DFT results

We ran MACE-MPA-0 (machine-learned potential) on RuZrN<sub>2</sub> (space group P4/mmm, no. 123) (in the ZrCrN<sub>2</sub> lattice) and found that its bulk elastic modulus is 355 GPa.

We ran DFT (PBEsol) on In<sub>5</sub>CuSe<sub>8</sub> (space group P-42m, no. 111) ((001)-plane biaxial strain: -2%) and found that its atomic volume is 26.5 Å³ per atom.

When MnB<sub>12</sub>C<sub>2</sub> (space group Imma, no. 74) is calculated with DFT (PBE), the largest local magnetic moment (spin contribution) is 4.170 μ_B.

When a two-dimensional crystal of InSb<sub>3</sub>Te<sub>6</sub> is calculated with DFT (PBEsol), the theoretical energy gap is 0.24 eV.

We ran GW (G0W0 from PBE) on CaF2 (space group Fm-3m) (at 2.5 GPa) and found that its theoretical energy gap is 10.93 eV. Experiment gives CaF2 (Fm-3m) at ambient pressure a band gap of 12.0 eV (approximate value).

We ran DFT (PBEsol) on a two-dimensional crystal of Sb<sub>4</sub>SSe<sub>3</sub>Te<sub>2</sub> and found that its theoretical energy gap is 0.41 eV.

When Al<sub>4</sub>Ni<sub>3</sub>Pt (space group R3, no. 146) is calculated with DFT (LDA), the atomic volume is 12.4 Å³ per atom.

We ran DFT (PBEsol) on Ge<sub>2</sub>HfTiO<sub>6</sub> (space group I4mm, no. 107) (external pressure of 6 GPa) and found that its atomic volume is 12.1 Å³ per atom.

When Al<sub>2</sub>YScO<sub>6</sub> (space group P-3m1, no. 164) is calculated with DFT (PBE), the atomic volume is 11.3 Å³ per atom.

When CuAl<sub>2</sub> (space group P-3m1, no. 164) ((0001)-plane biaxial strain: +2%) is calculated with DFT (PBEsol), the lattice parameter a is 2.889 angstrom, the unit cell dimension c is 6.131 angstrom, the crystallographic density D<sub>x</sub> is 4.404 g cm⁻³, the avg. NN distance r<sub>NN</sub> is 2.548 angstrom, the shortest bond length from Al to its first coordination sphere is 2.548 angstrom and the maximum first-shell bond length around aluminum is 2.889 angstrom. As measured, unstrained CuAl2 (khatyrkite, I4/mcm) has a density of 4.42 g/cm³ (calculated from X-ray cell, natural crystal with minor Zn).

We ran revTPSS on Mo<sub>5</sub>Ti<sub>3</sub>CN<sub>7</sub> (space group Cm, no. 8) (remark: doubtful: it includes the strain energy of another functional's geometry) and found that its ΔE<sub>f</sub> is -0.84 eV atom⁻¹.

We ran DFT (PBE) on W<sub>2</sub>GaCuO<sub>8</sub> (space group P2, no. 3) ((001)-plane biaxial strain: +3%) and found that its theoretical smallest valence-to-conduction band gap at the same k-point is 0.640 eV.

We ran DFT (PBEsol) on AuTlNSb (space group R3m, no. 160) (external pressure of 3 GPa) and found that its density of states at the Fermi level is 0.626 states/eV per atom and its mean carrier speed at the Fermi energy is 7.007 10⁵ m/s.

We ran DFT (r2SCAN) on TiZrBa<sub>2</sub>O<sub>6</sub> (space group Pmm2, no. 25) and found that its theoretical energy gap is 2.72 eV. When TiZrBa2O6 (alloy, Pm-3m) is measured, the band gap is 3.3 eV (diffuse reflectance).

When α-germanium telluride ((0001)-plane biaxial strain: +1%) is calculated with DFT (LDA), the atomic volume is 25.9 Å³ per atom. In experiments on unstrained GeTe (Fm-3m), the volume is 26.81 Å³/atom (diffraction).

When cubic spinel cadmium indate ((110)-plane biaxial strain: -2%) is calculated with RPBE, the atomic volume is 14.8 Å³ per atom. As measured, unstrained CdIn2O4 (Fd-3m) has a volume of 13.75 Å³/atom (diffraction).

When Ga<sub>3</sub>AlP<sub>4</sub> (space group P-43m, no. 215) ((001)-plane biaxial strain: -1.2%) is calculated with DFT (PBE), the hole effective mass m<sub>h</sub>* harmonically averaged over directions is 0.240 m₀, the strain energy is 2.572 meV/atom and the average in-plane stress (tensile positive) is -1.607 GPa.

When Bi<sub>4</sub>PbSrO<sub>8</sub> (space group Amm2, no. 38) is calculated with MACE-MPA-0 (machine-learned potential), the minimum optical phonon frequency ω<sub>min</sub> at the Γ point (imaginary modes negative) is -66.01 cm⁻¹.

We ran PET-OMAD-S (machine-learned potential) on PbSn<sub>3</sub>Te<sub>4</sub> (space group Pm-3m, no. 221) and found that its atomic volume is 31.7 Å³ per atom.

When ZrY<sub>2</sub>N<sub>2</sub>S<sub>2</sub> (space group P-6m2, no. 187) is calculated with SevenNet-l3i5 (machine-learned potential) (remark: without LO-TO splitting), the highest-frequency Γ mode without LO–TO splitting is 617 cm⁻¹.

When HfZrGe2O8 (space group I-4) (+2% biaxial strain in the (100) plane) is calculated with MACE-MPA-0 (machine-learned potential), the atomic volume is 11.0 Å³ per atom.

When Ba<sub>2</sub>AlTaO<sub>6</sub> (barium aluminum tantalate) (space group Fm-3m, no. 225) (starting from the Fm-3m structure) is calculated with r2SCAN+D3(BJ), the Voigt-Reuss-Hill Poisson ratio ν<sub>VRH</sub> is 0.250, the isotropic aggregate V<sub>P</sub> is 6.550 km/s, the transverse acoustic velocity v<sub>T</sub> in polycrystalline form is 3.782 km/s and the Debye characteristic temperature from elastic data is 537.7 K.

When Ga<sub>2</sub>TeSe (space group P-3m1, no. 164) (-3.6% [0001] uniaxial strain) is calculated with MACE-MPA-0+D3(BJ) (machine-learned potential), the minimum optical phonon frequency ω<sub>min</sub> at the Γ point (imaginary modes negative) is 22.68 cm⁻¹.

When rutile SnO2 (space group P42/mnm) is calculated with DFT (PBEsol), the atomic volume is 12.2 Å³ per atom. In experiments on it, the volume is 11.91 Å³/atom (diffraction).